compound & space group & case & method & mean atomic volume [Å³ per atom] & experiment \\
\hline
CoIn2 & P6222 & at 7.5 GPa & r2SCAN & 16.9 & CoIn2 (Fddd) at ambient pressure: volume = 18.46 Å³/atom (diffraction) \\
tetragonal Al$_{5}$Ni$_{4}$Ta & #123 & ε$_{biax}$ = +1.5% in the (001) plane & PBEsol & 12.8 & - \\
CaFePtSi2 & I-4m2 & - & LDA & 15.5 & - \\
triclinic Pb$_{5}$SnO$_{8}$ & #2 & - & r²SCAN+rVV10 & 17.7 & - \\
cubic Rn & #229 & at a pressure of 1.5 GPa & PET-MAD-S 1.6+D3(BJ) (machine-learned potential) & 54.8 & - \\
trigonal W$_{2}$TiCr$_{2}$N$_{5}$ & #156 & P3m1-type order, 10% pairs of dissimilar atoms & PBEsol & 9.2 & - \\
rhombohedral AlInSc$_{3}$N$_{5}$ & #160 & at a pressure of 4 GPa & PET-MAD-S 1.6 (machine-learned potential) & 10.7 & - \\
TaCo8 & I4/mmm & - & EAM (force field) & 11.8 & - \\
Cu2CoI4 & Fmm2 & - & r2SCAN & 30.8 & - \\
trigonal Ag$_{3}$Ir$_{6}$Ru & #156 & - & MACE-MPA-0 (machine-learned potential) & 15.2 & - \\
NbCuTe2 & P21/m & - & PBEsol & 21.6 & - \\
Zn2Mg2SSe3 & P3m1 & - & PBEsol & 23.4 & - \\